Calculated properties

Crystal & Symmetry & System & experiment & Functional & Remark & Result \\
\hline
MnGa2O4 & Fd-3m & - & - & PET-OMat-S (machine-learned potential) & - & Voigt–Reuss–Hill shear modulus 48.06 GPa; E$_{VRH}$ 130.8 GPa; VRH Poisson's ratio 0.361; longitudinal sound speed in the polycrystalline material 6.383 km s⁻¹; transverse wave speed c$_T$ in a polycrystalline solid 2.979 km s⁻¹; elastic Debye temperature θ$_D$ 444.8 K \\
rhombohedral RuLaBa$_2$O$_6$ & R$\bar{3}$ & - & - & MACE-MPA-0 (machine-learned potential) & not the ground state & K$_0$ 122 GPa \\
In3AlNSb3 & Pmm2 & - & - & PET-OMAD-S (machine-learned potential) & - & Voigt–Reuss–Hill shear modulus 20.58 GPa; E$_{VRH}$ 55.07 GPa \\
beta-YPS & - & +1.6% strain along the [001] axis, no transverse cell relaxation & - & HSE06@PBE & - & computed direct band gap 6.554 eV \\
Sb$_4$Se$_5$S & - & freestanding sheet, uniaxially strained in-plane by +0.8%, normal to a shortest lattice vector & - & PBEsol & - & average electron effective mass 0.25 m_0 \\
monoclinic CoIr & C2/m & - & - & MACE-MPA-0 (machine-learned potential) & - & mean atomic volume 12.8 A^3/atom \\
CaF2-type cobalt disilicide & - & - & a = 5.365 Å, density = 4.954 g/cm³ (cubic) & PBE & - & a 5.358 Å; ρ 4.970 g/cc; average nearest-neighbor distance 2.320 Å; minimum distance from Si to its nearest neighbors 2.320 Å; maximum first-shell bond length around silicon 2.320 Å \\
AlBN2 & P-6m2 & - & - & LDA & - & computed direct band gap 1.821 eV \\
A15 PtNb$_3$ & - & at a pressure of 2 GPa & - & LAK & - & average DOS within approximately ±0.2 eV of the Fermi level 1.203 states/eV per atom \\
trigonal AlFeNP & P3m1 & lattice fixed to that of FeAlNAs & - & HSE06 & - & largest atomic spin magnetic moment 3.972 μ_B \\
monoclinic W$_3$VGe$_2$Si$_6$ & Cm & (100) plane strained biaxially by +2% & - & PET-OMat-S (machine-learned potential) & - & mean atomic volume 14.4 A^3/atom \\
monoclinic PbSi$_5$N$_8$ & Pm & - & - & GFN1-xTB (tight binding) & - & mean atomic volume 12.3 A^3/atom \\